compound	space group	system	theory	remark	result	expt.
WMoS<sub>2</sub>Se<sub>2</sub>	P-6m2	Ta incorporated on the W sublattice, 1 in 4	r2SCAN	doubtful: it includes the strain energy of another functional's geometry	substitution energy -0.58 eV	-
Cu<sub>2</sub>InAlO<sub>4</sub> (10-10)	P-3m1	5.3 Å film	r2SCAN	-	ionization potential 4.95 eV	-
theta-Al<sub>2</sub>O<sub>3</sub> (100)	-	22.9 Å film	HSE06@PBE	-	theoretical band gap 6.07 eV	bulk Al2O3 (θ, C2/m): band gap 7.4 eV
ScCu3Se3	R-3	-	PBEsol	-	lattice constant a 6.728 Å; lattice constant c 18.93 Å	-
Sb<sub>2</sub>Ge<sub>3</sub>O<sub>9</sub>	P6<sub>3</sub>/m	-	r2SCAN+rVV10	-	mean electron effective mass 1.08 electron masses	-
Cs<sub>2</sub>Pt<sub>3</sub>S<sub>2</sub>Se<sub>2</sub>	Fmm2	-	MACE-MPA-0+D3(BJ) (machine-learned potential)	-	bulk modulus 24 GPa	-
BaPI	Cc	(010) surface, 12.7 Å film	r2SCAN	doubtful: the cells may differ in a second way, such as a distortion that only some of them made, so their differences needn't come from the stated change	ionization potential 3.97 eV	-
CdSe	-	(110)-cut slab, about 9 Å thick, with Te for the outermost Se	PBEsol	-	mean distance to the nearest neighbour 2.634 Å; height between the outermost atoms 7.415 Å; distance from a replaced site to the nearest atom of the rest of the film 2.735 Å	-
orthorhombic SnSe	Pnma	two-dimensional (2D) nanosheet, 2 layers	rev-vdW-DF2	-	mean distance to the nearest neighbour 2.746 Å; height between the outermost atoms 8.747 Å; mean spacing of the layers 5.821 Å	-
Mg<sub>2</sub>ZnO<sub>3</sub> (010)	Immm	6.3 Å film	PBEsol	-	theoretical band gap 2.42 eV	-
ScAlO<sub>3</sub>	R3c	-	PBE	-	bulk modulus 179 GPa	ScAlO3 (Pnma): bulk modulus 218 GPa (isothermal equation of state from diffraction to 5.2 GPa)
L10 CoNi (110)	-	6.9 Å film	PBEsol	-	density of states within about 0.2 eV of the Fermi level 1.349 states/eV per atom; largest spin moment on one atom 1.852 μB	-
9R Li (11-20)	R-3m	7.7 Å film	MEAM (force field)	-	surface energy 0.41 J/m²	-
Si<sub>5</sub>CGe<sub>4</sub> (11-20)	R3m	5.6 Å film	PBEsol	-	surface energy 0.83 J/m²	-
Ru<sub>4</sub>Pb<sub>4</sub>O<sub>13</sub>	I-4m2	neutral missing Pb atom, 42-atom cell, from the pure elements	RPBE	doubtful: it includes the strain energy of another functional's geometry	formation energy 1.17 eV	-
ScTaO<sub>4</sub>	C2/c	neutral missing O atom (4-fold site), 24-atom cell	PBEsol	-	theoretical widest gap near the Fermi level 2.323 eV; theoretical gap between filled and empty levels 1.071 eV	-
Mo<sub>2</sub>S<sub>3</sub>Se	P3m1	neutral missing Mo atom (next to 3 S and 3 Se), 24-atom cell	PBE+D3(BJ)	doubtful: the moment doesn't fit the electron count, so bands are partly filled on this k-mesh	net spin moment of the cell 1.124 μB; largest spin moment on one atom 0.136 μB	-
brucite-type H<sub>2</sub>CdO<sub>2</sub>	-	In incorporated on the Cd sublattice, under +1% of biaxial strain in the (0001) plane (on the ordered crystal's own axes), 1 in 6	rev-vdW-DF2	-	lattice constant a 3.578 Å; lattice constant c 4.634 Å; mean distance from the doped site to its 6 nearest neighbours 2.235 Å; change in volume per atom 1.284 %	-
Ta<sub>2</sub>CN	P3m1	-	r2SCAN	-	density of states within about 0.4 eV of the Fermi level 0.495 states/eV per atom	-
GeSi2N4	Pm	neutral Ge vacancy (site 2 of 2), 28-atom cell	mBJ	-	net spin moment of the cell 4 μB; largest spin moment on one atom 0.628 μB	-
In<sub>2</sub>GaAs<sub>3</sub> (11-20)	P3m1	4.3 Å film	r2SCAN	-	surface energy 0.46 J/m²	-
LaY<sub>2</sub>	P-6m2	Ca incorporated on the Y sublattice (next to 12 Y), 25% Ca	PBE	-	density of states within about 0.4 eV of the Fermi level 1.739 states/eV per atom	-
In<sub>2</sub>GaNAs<sub>2</sub> (100)	Imm2	5.9 Å film	SevenNet-l3i5 (machine-learned potential)	-	surface energy 0.36 J/m²	-
Os2P2NCl	Pc	(010) surface, 5.6 Å film	LDA	-	surface energy 0.62 J/m²	-
FeMn (101)	P4/mmm	7.9 Å film	PBEsol	doubtful	mean distance to the nearest neighbour 2.316 Å; distance between the film's outermost nuclei 5.838 Å; shortest distance between two atoms 2.305 Å	-
TaGaAs	C2	(001) surface, 11.3 Å film	PBEsol	-	mean distance to the nearest neighbour 2.574 Å; distance between the film's outermost nuclei 9.681 Å; shortest distance between two atoms 2.531 Å	-
TiMo<sub>7</sub>	Cmmm	Nb incorporated on the Mo sublattice (site 1 of 4), 7.14% Nb	r2SCAN	-	density of states within about 0.4 eV of the Fermi level 0.563 states/eV per atom	-
TaWN<sub>2</sub> (11-20)	P3m1	7.6 Å film	PBEsol	doubtful: the cells may differ in a second way, such as a distortion that only some of them made, so their differences needn't come from the stated change	mean distance to the nearest neighbour 1.992 Å; shortest distance between two atoms 1.928 Å	-
CrFeNiCu	P4mm	-	PBE	doubtful: it includes the strain energy of another functional's geometry	formation energy 0.15 eV per atom	-
BaAlBO<sub>3</sub>F<sub>2</sub>	P-62c	neutral missing Al atom, 48-atom cell	r2SCAN	-	mean outward shift of the defect site's first shell of neighbours 0.236 Å; largest shift of a host atom 0.237 Å	-
Ga<sub>3</sub>Te<sub>2</sub>Se	C2/m	two-dimensional (2D) nanosheet, 1 layer	PBE+D3(BJ)	-	formation energy -0.31 eV per atom	-
MnPS<sub>3</sub>	C2/m	neutral missing S atom (site 1 of 2), 30-atom cell, from the pure elements	LDA	doubtful: it includes the strain energy of another functional's geometry	formation energy 1.44 eV	-